* BiAuCa₂ (space group Fm3̄m): r2SCAN volume 27.2 Å³ per atom
* Pt2Zn2Ge (space group P-3m1): MS1 (remark: doubtful: the cell isn't fully relaxed) volume 16.0 Å³ per atom
* BaAuO2 (space group C2/m): r2SCAN volume 18.1 Å³ per atom
* Al₂Pt₂La (space group P4/mmm): HISS volume 19.7 Å³ per atom
* TlCdF₆ (space group P1̄): r2SCAN+D3(BJ) volume 15.4 Å³ per atom
* α-TeO₂ (space group P4₁2₁2): MACE-MPA-0 (machine-learned potential) volume 16.1 Å³ per atom [observed: volume = 14.66 Å³/atom (diffraction)]
* Mn6InGaC2 (space group Fm-3m), +2% uniaxial strain along [001]: r2SCAN volume 13.2 Å³ per atom
* SnNiPd (space group P4/nmm): r2SCAN volume 15.9 Å³ per atom
* PtAg3 (space group Pm-3m), +3% uniaxial strain along [111]: MS-PBEl volume 16.6 Å³ per atom
* Pb₄K₃CsO₆ (space group R3): r2SCAN volume 23.2 Å³ per atom
* Sc2InN3 (space group Immm), +1% uniaxial strain along [100]: MS0 volume 12.0 Å³ per atom
* FeEuGe₃ (space group I4mm): PBEsol+U volume 18.3 Å³ per atom